Calculated properties

Crystal  Space group  System  measured  Method  Remark  V/N [A^3/atom]
Na2PtSi2  P-3m1  -  -  DFT-r2SCAN  -  28.6
Ba2BiTaO6  P4/mmm  -  -  DFT-PBE  -  16.2
Sr2HfSnO6  I4/m  +3% biaxial strain in the (001) plane  -  PET-OMat-S (machine-learned potential)  -  14.4
ordered Cd0.5Zn0.5S  P3m1  +2.4% biaxial strain in the (0001) plane  -  DFT-PBEsol  -  23.0
Zn3Pt3Si2  Pmmm  at 12 GPa  -  SevenNet-0 (machine-learned potential)  doubtful: it relaxed to a cell whose proportions differ from the given one's by over 8%  13.6
ordered Mg0.125Zn0.125Hg0.75Se0.125S0.125Te0.75  R3m  -  -  DFT-PBEsol  -  31.5
Mo2Ru3  P-3m1  at 2.5 GPa  -  SevenNet-0 (machine-learned potential)  -  14.7
Al8C3N4  R-3m  -  volume = 10.93 Å³/atom (diffraction)  DFT-PBE  -  11.3
Li8GeO6  R-3  +1.6% biaxial strain in the (0001) plane  unstrained Li8GeO6 (P63cm): volume = 9.37 Å³/atom (diffraction)  PET-OMat-S+D3(BJ) (machine-learned potential)  -  8.0
LiCo2C2O7  Cc  -  -  PBE+U  -  12.9
Cu2ZnSnS4  I-4  -  volume = 20.02 Å³/atom (293 K, diffraction)  PET-OMat-S (machine-learned potential)  -  20.3
PdPb4  Ccce  -1% uniaxial strain along [010]  -  EAM (force field)  -  28.9
InNbC2  P63mc  -  -  DFT-PBEsol  doubtful  15.0
ordered CuGa0.5Al0.5O2  P-3m1  -  -  PBEsol+D3  -  10.4
CuGaAl  Fmmm  -  -  DFT-PBEsol  -  14.7
EuZnAlP2  P2/m  -  -  DFT-PBE  -  19.8
ordered HfSn0.5Ge0.5O4  Immm  at 7.5 GPa  -  MACE-MPA-0 (machine-learned potential)  -  11.5
Co3Ru3Ni2  Pmm2  -  -  PET-OMat-S (machine-learned potential)  -  11.8
GaS  Fm-3m  -  GaS (P63/mmc): volume = 21.57 Å³/atom (diffraction)  optB88-vdW  -  18.6
Zn2Al2O5  P63/mmc  -3% biaxial strain in the (10-10) plane  -  rigid-ion Morse (force field)  -  9.9
ordered Zn0.5Cd0.5Te  P4/mmm  -  -  DFT-PBEsol  -  25.0
TiSiC2  P63mc  -  -  SCAN  -  11.7
Ge2SiC  R3m  -  -  DFT-PBEsol  -  15.6
ZrSiO  P4/nmm  -  -  DFT-PBEsol  -  13.0
ordered Hg0.75Zn0.25Se0.5Te0.25S0.25  Pm  -1% biaxial strain in the (001) plane  -  AM05  -  28.0
Ga3AlSb2As2  Pmm2  +1% biaxial strain in the (100) plane  -  DFT-r2SCAN  -  26.2
AlGaO3  R3c  +1% uniaxial strain along [0001]  -  DFT-PBEsol  -  9.2
Fe5Pt3Ni4  Pm  -2.4% biaxial strain in the (001) plane  -  MACE-MPA-0 (machine-learned potential)  -  12.4
K3YV2O8  P-3m1  -  volume = 16.37 Å³/atom (293 K, diffraction)  PBE+U  -  17.2
Ag2CuSn  Pmn21  at 4 GPa  -  DFT-PBE  -  17.3
GaAlNSb  P3m1  -  -  DFT-PBE  -  18.2
Pb2GeSi  R3m  -  -  revPBE  -  33.4